formula; symmetry; case; experiment; theory; remark; result
tetragonal ThFe2Si2; I4/mmm; (105) slab; -; r2SCAN; -; γ_surf 1.71 J/m^2
triclinic Sr7BiW16O48; P1; -; -; r2SCAN+U; the magnetic order is undecided; "maximum local magnetic moment 0.86 Bohr magnetons; saturation magnetisation μ_0M_s 0.19 T; min(E_non-FM) − EFM 0.0 meV per magnetic atom"
monoclinic Sc4SnTe4; C2/m; -; -; r2SCAN+rVV10; -; "mass density 5.37 g/cm^3; decomposition energy (negative if stable) 24 meV per atom; energy of cohesion 4.64 eV per atom; N(EF) 0.13 per eV per atom"
forsterite (Mg2SiO4); Pnma; (100) surface; -; r2SCAN; -; IP 5.84 eV
SnGeO4; Cmmm; -; -; the Wannier-Mott model (on r2SCAN's masses and permittivity); by the Wannier-Mott model; calculated exciton binding energy included in the optical gap 0.15 eV
monoclinic HgCd2O3; C2/m; -; -; r2SCAN; no self-trapped carrier was found; energy gain upon hole self-trapping 0.00 eV
gehlenite (C2AS); -; -; volume 12.57 Å³/atom (diffraction); r2SCAN; -; V/N 12.3 Å3/atom
orthorhombic HfNb3C4; Cmmm; (100) slab; -; r2SCAN; -; γ_surf 1.61 J/m^2
stannite CuZn2InS4; -; (001) slab; -; r2SCAN; -; γ_surf 0.74 J/m^2
CaPr2Ta2N6; I4/mmm; -; -; r2SCAN; -; compression modulus 149 GPa
hexagonal ThTiSi3; P63/mmc; -; -; r2SCAN; -; V/N 18.6 Å3/atom
MgZnSnO4; P4122; -; -; r2SCAN+rVV10; -; "mass density 5.69 g/cm^3; decomposition energy (negative if stable) -19 meV per atom; energy of cohesion 4.82 eV per atom"